Calculations on In3ScAl2N6 in P31m (-2.4% uniaxial strain along [11-20]) with r2SCAN yield a static dielectric constant of 10.8.
Calculations on rutile GeO2 in P42/mnm (+2.25% shear strain between [100] and [001]) with PBEsol yield a static dielectric constant of 14.0. When unstrained GeO2 (P42/mnm) is measured, the static permittivity is 14.5 (single crystal, in the basal plane, infrared reflectance).